{"formula": "tin zirconium oxide (SnZrO3)", "sg": "R-3", "case": "2D sheet, 1 monolayer", "xc": "DFT (LDA)", "hole mass (harmonic mean over directions) [m_e]": 1.581}
{"formula": "Au-Ag-In compound Au3Ag6In2", "sg": "C2/m", "case": "(001) face, 10.1 Å slab", "xc": "DFT-r2SCAN", "surface energy [J/m²]": 0.93}
{"formula": "hafnium titanium nickel silicide (HfTiNiSi2)", "sg": "Pmc21", "xc": "MACE-MPA-0 (machine-learned potential)", "transverse speed of sound in a polycrystal [km/s]": 3.355, "elastic Debye temperature [K]": 453.8}
{"formula": "strontium metasilicate", "sg": "R-3m", "experimental value": "SrSiO3 (C2/c): volume = 14.87 Å³/atom (293 K, diffraction)", "xc": "DFT-PBEsol", "volume [Å³ per atom]": 10.7}
{"formula": "Cr2InCl6", "sg": "P-31m", "case": "(11-20) surface, 12.4 Å film", "xc": "r2SCAN+rVV10", "electron affinity [eV]": 5.61}
{"formula": "ordered CoGa0.25Al0.75", "sg": "Pmmm", "case": "Fe_{Al} center (site 2 of 2), 1 in every 12 substituted", "xc": "r2SCAN+rVV10", "remark": "doubtful", "substitution energy [eV]": 0.67}
{"formula": "B2PSb (11-20)", "sg": "R3m", "case": "3.5 Å slab", "xc": "DFT-HSE06", "calculated smallest direct gap [eV]": 1.968}
{"formula": "CaOBr", "case": "Te_{Br} center in a sheet, 1 in every 8 substituted", "xc": "DFT-HSE06", "calculated gap between filled and empty levels [eV]": 0.853, "net spin moment of the cell [μB]": 1, "largest spin moment on one atom [μB]": 0.646}
{"formula": "GaB4P4Sb", "sg": "I-4", "xc": "DFT-r2SCAN", "lattice constant a [Å]": 7.651, "lattice constant c [Å]": 4.878}
{"formula": "scandium indium selenide (ScInSe2)", "sg": "R3m", "case": "(11-20) face, 7.6 Å slab", "xc": "HISS+SOC", "calculated band gap [eV]": 1.35}
{"formula": "La-Ce-Sn-Bi compound La2CeSn3Bi6", "sg": "C2/m", "xc": "DFT-r2SCAN", "density of states within about 0.4 eV of the Fermi level [states/eV per atom]": 0.915, "shear modulus (Hill average) [GPa]": 14.09, "Young's modulus (Hill average) [GPa]": 38.98, "highest zone-centre vibration of the computed cell [cm⁻¹]": 113.7, "energy of mixing from LaSnBi2 and CeSnBi2 in the P4/mmm structure [meV/atom]": -2.073, "Poisson's ratio (Hill average)": 0.384}
{"formula": "ordered Ba0.5Ca0.5 (100)", "sg": "P4/nmm", "case": "14.0 Å slab", "xc": "r2SCAN+SOC", "remark": "doubtful: it includes the strain energy of another functional's geometry", "surface energy [J/m²]": 0.41}
{"formula": "CaMg2Cu4", "case": "(100) film, about 13 Å thick (on the ordered crystal's own axes)", "xc": "MS-B86bl", "density of states within about 0.2 eV of the Fermi level [states/eV per atom]": 0.422}
{"formula": "Mg-In-Ga compound Mg4In3Ga2", "case": "film with its surfaces parallel to the (110) planes, roughly 8 angstroms thick, using the ordered phase's crystallographic axes, outermost indium atoms replaced by mercury", "xc": "DFT-PBEsol", "mean distance to the nearest neighbour [Å]": 2.794, "height between the outermost atoms [Å]": 6.062, "distance from a replaced site to the nearest atom of the rest of the film [Å]": 2.705}
{"formula": "Sr-Ag-Ga-Sn compound SrAg2GaSn", "sg": "Imm2", "case": "neutral Ag_{Ga} center, 25-atom supercell, referenced to the pure elements", "xc": "DFT-r2SCAN", "formation energy [eV]": 0.58}
{"formula": "Y-Rh-Zn compound Y2RhZn6", "sg": "P-3m1", "case": "(11-20) face, 5.6 Å slab", "xc": "DFT (LDA)", "density of states within about 0.2 eV of the Fermi level [states/eV per atom]": 0.648}
{"formula": "copper cobalt antimonide (Cu9CoSb2)", "sg": "P-3m1", "xc": "DFT-PBEsol", "spin polarisation near the Fermi level [%]": -41.00, "largest spin moment on one atom [μB]": 1.265}
{"formula": "TaCo3", "sg": "I4/mmm", "xc": "optPBE-vdW", "density of states within about 0.4 eV of the Fermi level [states/eV per atom]": 1.259}
{"formula": "Ti8C4N3O", "sg": "R-3m", "case": "neutral V_{Ti} center (next to 3 C, 2 N and 1 O), 32-atom supercell, referenced to the pure elements", "xc": "MACE-MPA-0 (machine-learned potential)", "formation energy [eV]": 5.19}
{"formula": "Cu2CdSnTe4", "sg": "I-42m", "case": "Hg substituting for Cd, 1 in 4", "xc": "DFT-r2SCAN", "substitution energy [eV]": 0.66}
{"formula": "SrCuSeF", "sg": "P4/nmm", "case": "Na_{Sr} center, x_Na = 12.5%", "xc": "DFT-r2SCAN", "lattice constant a [Å]": 4.032, "lattice constant c [Å]": 8.911, "mean distance from the doped site to its 4 nearest neighbours [Å]": 2.332, "change in volume per atom [%]": -0.126}
{"formula": "Mg2Cd2Se3Te", "sg": "C2", "case": "Cu_{Cd} center, x_Cu = 12.5%", "xc": "PBEsol+SOC", "net spin moment of the cell [μB]": 0.910, "largest spin moment on one atom [μB]": 0.217, "largest orbital moment on one atom, in size [μB]": 0.029}
{"formula": "tantalum molybdenum carbide (TaMoC2)", "sg": "P-6", "case": "neutral V_{Ta} center (site 2 of 3), 36-atom supercell, referenced to the pure elements", "xc": "MACE-MPA-0 (machine-learned potential)", "formation energy [eV]": 5.86}
{"formula": "calcium metagermanate perovskite (001)", "sg": "Pnma", "case": "10.5 Å slab", "xc": "HISS", "calculated smallest direct gap [eV]": 4.103}